| Crystal | Space group | Case | Theory | Average volume per atom [Å^3/atom] | lab value |
|---|---|---|---|---|---|
| TaNbCo4 | R-3m | no spin | PBEsol | 12.3 | - |
| GaIn2PAs2 | Cm, no. 8 | (001) biaxial strain, ε = +1% | PBEsol | 25.6 | - |
| CrC | Fm-3m | - | LDA | 8.0 | - |
| Ta7WCN5 | Amm2 | - | PBE | 11.9 | - |
| WNbS4 | P-6m2, no. 187 | under an applied pressure of 1 GPa | PBE+D3(BJ) | 17.7 | - |
| K2TaSbO6 | P4/mmm | - | LDA | 12.4 | - |
| monoclinic indium monoselenide | C2/m, no. 12 | - | LDA | 24.9 | - |
| MoW3GeSi7 | Imm2, no. 44 | - | PBEsol | 13.6 | - |
| Mo3W2Nb2 | R3m, no. 160 | under an applied pressure of 5 GPa | PBEsol | 16.1 | - |
| Li2La2PbSi2 | Cmc21 | - | PET-OMat-S (machine-learned potential) | 23.4 | - |
| beta-quartz silicon dioxide | - | (0001) biaxial strain, ε = -0.8% | r2SCAN+rVV10 | 13.5 | unstrained SiO2 (P6222): volume 13.23 Å³/atom (diffraction) |
| AgHf2 | I4/mmm, no. 139 | - | optB88-vdW | 20.5 | - |